Computed values

Within MACE-MPA-0 (machine-learned potential), Mg2Hg2ZnTe5 [I-4m2] is found to have a volume of 35 Å³ per atom.
Zn4Mg3Se3Te4 [R3m] was studied in PET-MAD-S 1.6 (machine-learned potential), where its bulk modulus equals 44 GPa.
CuIr7 [Fm-3m, No. 225] (ε_biax = -3% in the (001) plane, all other strains zero) was studied in optB88-vdW (remark: doubtful: the average over energy may be far from the value at the Fermi level itself, and can even change the other way), where its density of states within about 0.2 eV of the Fermi level equals 1.212 states/eV per atom.
Within HSE12s, Ag3Ni5 [Cmmm, No. 65] (lattice fixed to that of Ni5Cu3) is found to have a net moment of 0.6 μB per atom.
Within vdW-DF-C09, MgC2 [P42/mnm] (-0.75% biaxial strain in the (110) plane) is found to have a calculated smallest direct gap of 2.881 eV.
CO2 [P42/mnm] (at 1.5 GPa) was studied in PBEsol+D3, where its mean electron mass equals 0.81 electron masses.
Hf2NbO8Ti [C222, No. 21] was studied in r2SCAN+D3(BJ), where its net moment equals 0.1 μB per atom.
Within LDA (VWN), B1 gallium(III) phosphide is found to have a density of states within about 0.2 eV of the Fermi level of 0.545 states/eV per atom and a mean Fermi velocity of 8.368 10⁵ m/s.
Within PBEsol, In2SbAs [P-4m2] (-0.5% uniaxial strain along [110]) is found to have a volume of 31 Å³ per atom.
Within PET-OMat-S (machine-learned potential), Fe7Sn [I4/mmm, No. 139] is found to have an energy of formation of 0.0 eV per atom.
C14H4S12 [P2_1, No. 4] (uniaxial [100] strain of -0.8%) was studied in DD-r2SCANH, where its calculated band gap equals 3.0 eV.
Within PET-MAD-S 1.6 (machine-learned potential), Ag3PSe4 [P-43m, No. 215] (remark: without LO-TO splitting) is found to have a top optical phonon of 362 cm⁻¹.
Ga3Ru8SiV4 [Pmmm, No. 47] (uniaxial [010] strain of -1%) was studied in r2SCAN, where its density of states within about 0.4 eV of the Fermi level equals 0.505 states/eV per atom, its energy relative to the unstrained cell equals 1.411 meV/atom and its uniaxial stress, positive in tension equals -3.361 GPa.
Within HSE06, C4NNa4P3 [Pmm2, No. 25] is found to have an energy of formation of 0.4 eV per atom.
S3TeZn4 [R3m, No. 160] was studied in HSE06, where its lattice constant a equals 3.962 Å, its lattice constant c equals 38.90 Å, its density equals 4.571 g/cm³, its mean distance to the nearest neighbour equals 2.377 Å, its shortest distance from S to its first shell of neighbours equals 2.328 Å and its longest distance from S to its first shell of neighbours equals 2.398 Å.
Within AM05, AlLaSe2 [Cm, No. 8] is found to have a volume of 24 Å³ per atom.
As10Te3 [R-3m, No. 166] (at 3 gigapascals) was studied in rev-vdW-DF2, where its density of states within about 0.4 eV of the Fermi level equals 0.219 states/eV per atom.
In the lab, ZrGeO4 (I41/a) shows a volume of 10.41 Å³/atom (diffraction). Within PET-OMat-S+D3(BJ) (machine-learned potential), ZrGeO4 [I41/amd] is found to have a volume of 12 Å³ per atom.
Within r2SCAN, Cs2HfO3 [Cmce, No. 64] is found to have a lowest optical phonon at the zone centre (negative if imaginary) of 23.64 cm⁻¹, a mean electronic relative permittivity of 2.925 and a long-wavelength refractive index (mean over directions) of 1.710.
Within OFR2, Ru3Si3V2W [Amm2, No. 38] (remark: doubtful: it includes the strain energy of another functional's geometry) is found to have an energy of formation of -0.4 eV per atom.
BIn2N4Sc [R3m, No. 160] was studied in r2SCAN, where its mean electron mass equals 0.13 electron masses.
Within PBEsol0, Bi2SSb2Te5 [R3m, No. 160] is found to have a calculated smallest direct gap of 1.259 eV.
Ba3Bi2O7 [I4/mmm, No. 139] ((001) in-plane biaxial strain of +1%) was studied in r2SCAN, where its strain normal to the (001) plane equals -0.646 %.
Within TM, Au8Zn3 [C2/m, No. 12] (remark: doubtful: it includes the strain energy of another functional's geometry) is found to have an energy of formation of -0.1 eV per atom.